Calculated properties

Task: estimate the HSE06 result for Ca$_{4}$Bi$_{4}$O$_{8}$IBr$_{3}$ in Cm.
Answer: formation energy -2.0 eV per atom

Q: What does PBEsol give for the $\mathrm{Li_{i}}^{0}$ defect in FeSO$_{4}$ in Pnma (simulation box of 48 atoms)?
A: The net spin moment of the cell is 31 μB and the largest spin moment on one atom is 3.349 μB.

Q: What does HSE06 give for Cd substituting for In in LiZrPdIn in F-43m (1 in 8) (remark: doubtful: it includes the strain energy of another functional's geometry)?
A: The substitution energy is 1.4 eV.

Q: What does HSE06 give for Cd$_{2}$Sn$_{4}$SeS$_{5}$ in Amm2?
A: The density of states within about 0.4 eV of the Fermi level is 0.041 states/eV per atom.

Task: estimate the SCAN+rVV10 result for MgHf$_{2}$Zr in P4mm.
Answer: density of states within about 0.2 eV of the Fermi level 0.915 states/eV per atom and mean Fermi velocity 2.876 10⁵ m/s

Q: What does r²SCAN+rVV10 give for the $\mathrm{Ge_{Ni}}^{0}$ defect in SrNiGe$_{2}$ in R-3m (supercell size: 32 atoms, reference: pure elements)?
A: The formation energy is 1.4 eV.

Q: What does PBEsol give for the $\mathrm{I_{Se}}$ defect in Cd$_{5}$Se$_{2}$Te$_{3}$ in Cm (1 out of 6)?
A: The calculated widest gap near the Fermi level is 0.429 eV and the calculated gap between filled and empty levels is 0.000 eV.
When undoped CdSe0.4Te0.6 (alloy) is measured, the band gap is 1.32 eV (minimum of gap versus composition).

Task: estimate the PBEsol result for the $\mathrm{P_{O}}$ defect (site 1 of 3) in YIrO$_{5}$ in C2/c (1 out of 20).
Answer: density of states within about 0.4 eV of the Fermi level 0.642 states/eV per atom

Task: estimate the r2SCAN result for Cd substituting for Cu in Cu2GaAlTe4 in I-42m (1 in 8).
Answer: lattice constant a 6.135 Å, lattice constant c 12.01 Å, mean distance from the doped site to its 4 nearest neighbours 2.796 Å and change in volume per atom 3.160 %

Task: estimate the r2SCAN result for La substituting for Y in CaYIn6 in P4/mmm (1 in 4).
Answer: substitution energy -0.2 eV

Task: estimate the PBEsol result for TiNi3Zn2 in P4/mmm.
Answer: formation energy -0.3 eV per atom

Q: What does PBEsol give for RuPtNi2 in P4/mmm?
A: The formation energy is 0.0 eV per atom.

Task: estimate the r2SCAN result for a (110)-oriented In$_{8}$Sn surface in I4/mmm (thickness t = 13.6 Å).
Answer: surface energy 0.4 J/m²

Q: What does r2SCAN give for Ag$_{5}$AuSn$_{2}$ in Amm2 (remark: doubtful: the cell and its end members may not have kept one structure)?
A: The energy of mixing from Au3Sn and Ag3Sn in the Cmcm structure is -6.532 meV/atom.

Task: estimate the PBEsol result for a (10-10)-oriented B8 BaO surface (thickness t = 16.2 Å).
Answer: surface energy 0.7 J/m²

Q: What does HSE06 give for Pd$_{3}$PtZnCd in I4/mmm?
A: The density of states within about 0.4 eV of the Fermi level is 0.405 states/eV per atom.

Task: estimate the r²SCAN+D3(BJ)+SOC result for Ir$_{7}$Rh$_{2}$ in P-31m.
Answer: density of states within about 0.2 eV of the Fermi level 0.962 states/eV per atom

Q: What does PBEsol give for the $\mathrm{Cu_{Pd}}^{0}$ defect in PdCu$_{2}$In in P4/mmm (supercell size: 32 atoms, reference: pure elements)?
A: The formation energy is 1.0 eV.

Q: What does PBEsol+D3 give for Ca$_{2}$Ag$_{6}$Zn in P-3m1 (remark: doubtful)?
A: The density of states within about 0.2 eV of the Fermi level is 0.259 states/eV per atom.

Task: estimate the r2SCAN result for a (010)-oriented BaIn$_{2}$Ga surface in Amm2 (thickness t = 7.6 Å).
Answer: work function 3.5 eV

Task: estimate the rev-vdW-DF2 result for a nanosheet of BiSbTe$_{3}$ in R3m (layer count 1).
Answer: ionization potential 5.3 eV

Q: What does HSE06 give for Ge substituting for Al (next to 1 Ni and 7 Ru) in Ru6NiAl7 in R-3 (1 in 14)?
A: The density of states within about 0.4 eV of the Fermi level is 0.323 states/eV per atom.

Q: What does GAM give for the $\mathrm{V_{Ni}}^{0}$ defect (site 1 of 3) in MnFe$_{2}$CoNi$_{8}$ in P4/mmm (supercell size: 48 atoms, reference: pure elements) (remark: doubtful: it includes the strain energy of another functional's geometry)?
A: The formation energy is 2.5 eV.

Q: What does HSE06 give for N substituting for C in H3Sn2PCO3Cl2 in P-1 (1 in 4)?
A: The calculated widest gap near the Fermi level is 2.881 eV and the calculated gap between filled and empty levels is 0.000 eV.

Q: What does HSE06 give for the $\mathrm{V_{Ru}}^{0}$ defect in Ru$_{2}$GeSn in P4/mmm (supercell size: 32 atoms, reference: pure elements) (remark: doubtful: it includes the strain energy of another functional's geometry)?
A: The formation energy is 1.4 eV.

Task: estimate the PET-OMat-S (machine-learned potential) result for a (010)-oriented KTlCu$_{2}$Cl$_{4}$ surface in I222 (thickness t = 7.4 Å) (remark: doubtful: the cells may differ in a second way, such as a distortion that only some of them made, so their differences needn't come from the stated change).
Answer: surface energy 0.1 J/m²

Q: What does r2SCAN give for TiCoAl in P-62m?
A: The net magnetic moment is 0.1 μB per atom.

Task: estimate the PBEsol result for the $\mathrm{Pt_{In}}$ defect in Pd$_{3}$In in Pm-3m (Pt doping level: 12.5%).
Answer: density of states within about 0.4 eV of the Fermi level 0.830 states/eV per atom

Q: What does HSE06 give for the $\mathrm{V_{Al}}^{0}$ defect (10-fold site) in Y$_{3}$Co$_{2}$Al$_{9}$ in Immm (simulation box of 28 atoms)?
A: The density of states within about 0.4 eV of the Fermi level is 0.326 states/eV per atom.

Task: estimate the r²SCAN+rVV10 result for α-quartz SiO$_{2}$ (remark: doubtful: it includes the strain energy of another functional's geometry).
Answer: formation energy -3.1 eV per atom
Experiment gives SiO2 (P3221) a formation enthalpy of -910.9 kJ/mol (298 K, Kubaschewski thermochemical tables).

Q: What does rSCAN give for Ti4Nb4Rh in I4/mmm?
A: The density of states within about 0.4 eV of the Fermi level is 1.292 states/eV per atom.

Task: estimate the HSE06 result for a (100)-oriented MgC$_{2}$ surface in P4$_{2}$/mnm (thickness t = 11.8 Å).
Answer: calculated band gap 3.3 eV